Calculated properties

WC run on tetragonal IrCoGa2 in P4/mmm finished: mean density of states in a window of roughly ±0.2 eV centred on EF = 0.409 states/eV per atom, average Fermi velocity = 3.737 10⁵ m/s, spin polarisation of the electronic states near the Fermi level = 14.73 %, max. atomic spin moment ms = 0.348 μB
SevenNet-l3i5 (machine-learned potential) run on Mg3HgZnS5 in R3m, +1.5% biaxial strain in the (11-20) plane, other dimensions held finished: elastic strain energy = 4.007 meV atom⁻¹, mean in-plane stress (negative in compression) = 1.784 GPa
DFT-PBEsol run on trigonal Ag7Ni2Sn2Sb in P-3m1, at 12 GPa finished: computed band gap = 0.00 eV
PBEsol+D3 run on tetragonal NaGaGeO4 in I-4 finished: cell volume per atom = 14.2 Å3/atom
DFT-PBEsol run on orthorhombic potassium peroxide in Cmce, -1.5% uniaxial strain along [100] (remark: doubtful) finished: orientationally averaged effective hole mass (harmonic average) = 4.805 m₀
DFT-HSE06 run on rhombohedral V6CSb in R-3 finished: computed band gap = 0.00 eV
PET-OMat-S (machine-learned potential) run on monoclinic ordered In0.4Ga0.6As in Cm finished: G_VRH = 30.87 GPa, E_VRH = 77.72 GPa, isotropic Poisson ratio (VRH) = 0.259, calculated Vickers hardness (empirical relation) = 4.662 GPa, vL (polycrystal) = 4.278 km/s, polycrystalline transverse sound velocity = 2.440 km/s
DFT-r2SCAN run on tetragonal HfPd2In in P4/mmm finished: mean density of states in a window of roughly ±0.2 eV centred on EF = 0.463 states/eV per atom, average Fermi velocity = 4.385 10⁵ m/s
DFT-r2SCAN run on rhombohedral V3In2 in R-3m, at 2 GPa finished: mean density of states in a window of roughly ±0.2 eV centred on EF = 0.758 states/eV per atom
DD-r²SCANH run on trigonal ScAl6BN8 in P3m1 finished: computed direct band gap = 5.080 eV
DFT-HSE06 run on monoclinic scandium niobate in C2/c finished: computed band gap = 4.98 eV; vs experimental value: ScNbO4 (monoclinic wolframite-type, P2/c): band gap = 4.8 eV (powder, UV-vis diffuse reflectance)
AM05 run on orthorhombic Nb2WVS8 in Cmmm (remark: doubtful: it includes the strain energy of another functional's geometry) finished: E_f = -0.65 eV atom⁻¹
DFT-r2SCAN run on tetragonal CaPt2ZnGe in P4/nmm finished: cell volume per atom = 18.5 Å3/atom
DFT-PBEsol run on hexagonal GdCu2Al3 in P6/mmm finished: bulk modulus = 104 GPa
DFT-HSE06 run on monoclinic CaMg5Se6 in C2/m finished: cell volume per atom = 21.3 Å3/atom
PBEsol+DMFT run on L12 FePt3 in Pm-3m (remark: not the ground state) finished: largest screened d-shell local moment in the paramagnetic phase = 2.880 μB, max. d-shell μ_inst = 3.026 μB